| formula | symmetry | case | measured | theory | remark | result |
|---|---|---|---|---|---|---|
| Bi2O2Se | I4/mmm | at a pressure of 2.5 GPa | Bi2O2Se (I4/mmm) at ambient pressure: volume = 18.49 Å³/atom (diffraction) | GGA-PBEsol | - | volume 18 A^3/atom |
| MgCdS2 | P3m1 | -2% [1-100] uniaxial strain | - | GGA-PBEsol | - | strain energy 1.453 meV per atom; σ_uniaxial (tensile > 0) -0.940 GPa |
| CdHg2MgS4 | Cm | - | - | MACE-MPA-0 (machine-learned potential) | - | volume 26 A^3/atom |
| SrIn2Ag3 | P6/mmm | - | - | GGA-PBEsol | without LO-TO splitting | highest phonon wavenumber at q = 0 (without LO–TO splitting) 178 cm^-1 |
| Zn2Sb2O7 | C2/m | - | - | MACE-MPA-0 (machine-learned potential) | - | modulus of rigidity (Hill average) 26.98 GPa; isotropic Young's modulus in the Voigt–Reuss–Hill (VRH) scheme 72.29 GPa; highest Gamma-point phonon wavenumber of the calculated cell 857.7 cm^-1; Poisson's ratio (Hill) 0.340; v_L (polycrystal) 4.769 km/s; transverse sound velocity v_t of the polycrystalline aggregate 2.349 km/s |
| LaYCu2Se4 | P-3m1 | - | - | r2SCAN meta-GGA | doubtful: two programs disagree under PBEsol | extraordinary minus ordinary refractive index 0.175 |
| Ga2TeSe | P4mm | - | - | MACE-MPA-0 (machine-learned potential) | - | volume 25 A^3/atom |
| TiAg2Al3 | Pm | - | - | optPBE-vdW | - | density of states N(E) averaged over approximately E_F ± 0.2 eV 0.394 states/eV per atom |
| Sn4SiGe3 | Cm | - | - | r2SCAN meta-GGA | - | highest Gamma-point phonon wavenumber of the calculated cell 356.7 cm^-1; mixing enthalpy with respect to P-6m2 SnGe and P-6m2 SnSi 2.544 meV per atom |
| LaAuSe2 | Pnnm | -3% (010) biaxial strain | - | PET-OMat-S+D3(BJ) (machine-learned potential) | - | volume 27 A^3/atom |
| Ga4P2AsSb | P3m1 | +1% [1-100] uniaxial strain | - | PET-OMat-S (machine-learned potential) | - | volume 24 A^3/atom |
| ScNbO4 | I4_1/a | fixed YNbO4 cell | - | HSE06 hybrid DFT | - | average nearest-neighbour interatomic distance 1.947 Å; average distance from the Sc site to its 8 nearest neighbors 2.335 Å |
| LaZn3Si | I4mm | - | - | HISS+SOC | - | calculated band-gap energy 0.0 eV |
| Ti2NbN3 | I4/mmm | - | - | GGA-PBEsol | - | density of states N(E) averaged over approximately E_F ± 0.2 eV 0.422 states/eV per atom; modulus of rigidity (Hill average) 184.7 GPa; isotropic Young's modulus in the Voigt–Reuss–Hill (VRH) scheme 462.4 GPa; elastic modulus C11 547.4 GPa; elastic modulus C12 250.2 GPa; elastic modulus C13 132.2 GPa |
| Gd2Ru3Pt | R-3m | - | - | GGA-PBEsol | - | min. optical phonon freq. at Γ (imag. as negative) 87.20 cm^-1 |
| Ag2HfWO6 | R-3 | - | - | GGA-PBEsol | - | elastic modulus C13 148.9 GPa; elastic modulus C33 251.9 GPa; elastic modulus C44 71.53 GPa; Poisson's ratio (Hill) 0.341; v_L (polycrystal) 5.460 km/s; transverse sound velocity v_t of the polycrystalline aggregate 2.684 km/s |
| TaAs | I4_1md | at a pressure of 4 GPa | TaAs (body-centered tetragonal, I41md) at ambient pressure: a = 3.435, c = 11.641 Å | GGA-PBEsol | - | lattice parameter a 3.416 Å; lattice parameter c 11.48 Å; calculated density 12.69 g/cm3; average nearest-neighbour interatomic distance 2.579 Å; minimum distance from Ta to its nearest neighbors 2.579 Å; d_max from Ta to its first coordination shell 2.590 Å |
| ScInN2 | Pmmn | at a pressure of 6 GPa | - | GGA-PBEsol | - | min. optical phonon freq. at Γ (imag. as negative) 120.0 cm^-1; κ_l,avg (300 K) 15.10 W/(m K); Tr(κ_L)/3 at 300 K with zero isotopic mass variance 15.12 W/(m K) |
| ScZrRuAu | P4mm | - | - | GGA-PBEsol | - | min. optical phonon freq. at Γ (imag. as negative) 86.78 cm^-1 |
| Sn6SiO8 | F-43m | - | - | r2SCAN meta-GGA | - | formation energy from the elements -1.7 eV/atom |
| CdZnSn2As4 | I-4 | - | - | PBE0-1/3 | - | volume 27 A^3/atom |
| InAl3N3Sb | Pm | - | - | GGA-PBEsol | - | min. optical phonon freq. at Γ (imag. as negative) 78.42 cm^-1 |
| Cu3N | Pm-3m | +1.5% [111] uniaxial strain | unstrained Cu3N (D0_9, Pm-3m): density = 5.84 g/cm³; unstrained Cu3N (ReO3 type, Pm-3m): a = 3.807 Å | HSE06 hybrid DFT | - | lattice parameter a 3.822 Å; calculated density 6.089 g/cm3; average nearest-neighbour interatomic distance 1.911 Å; minimum distance from N to its nearest neighbors 1.911 Å; d_max from N to its first coordination shell 1.911 Å; average strain perpendicular to the loading direction -0.608 % |
| Ta2Se | P4/nmm | -0.8% [110] uniaxial strain | - | rVV10 | - | density of states N(E) averaged over approximately E_F ± 0.2 eV 0.714 states/eV per atom; strain energy 0.968 meV per atom; σ_uniaxial (tensile > 0) -1.857 GPa |
| CdGeBr6 | R-3 | on the lattice of CdSiBr6 | - | r2SCAN meta-GGA | doubtful | average high-frequency dielectric constant 5.612; directionally averaged long-wavelength refractive index 2.369 |
| Ca2PdSi | Amm2 | - | - | PET-OMAD-S (machine-learned potential) | - | modulus of rigidity (Hill average) 19.00 GPa; isotropic Young's modulus in the Voigt–Reuss–Hill (VRH) scheme 50.42 GPa; Poisson's ratio (Hill) 0.327; v_L (polycrystal) 4.454 km/s; transverse sound velocity v_t of the polycrystalline aggregate 2.259 km/s; Debye temperature Θ_D from the average sound velocity 261.6 K |
| NaScCdF6 | P3 | - | - | r²SCAN+SOC | - | volume 11 A^3/atom |
| NaAlPH | P6_3mc | at a pressure of 5 GPa | - | GGA-PBEsol | - | volume 15 A^3/atom |
| Sc2YAlO6 | R-3 | - | - | r²SCAN+rVV10 | doubtful: it includes the strain energy of another functional's geometry | formation energy from the elements -3.7 eV/atom |
| Te4Sb3AsCl4 | Cm | - | - | DFT-LDA | without LO-TO splitting | highest phonon wavenumber at q = 0 (without LO–TO splitting) 215 cm^-1 |
| Cd2GaBiO6 | R3 | - | - | r2SCAN meta-GGA | - | formation energy from the elements -1.3 eV/atom |
| HgBiP | P3m1 | fixed HgSbP cell | - | DFT-LDA | - | density of states N(E) averaged over approximately E_F ± 0.2 eV 0.328 states/eV per atom; avg. Fermi velocity v_F 9.550 10⁵ m/s |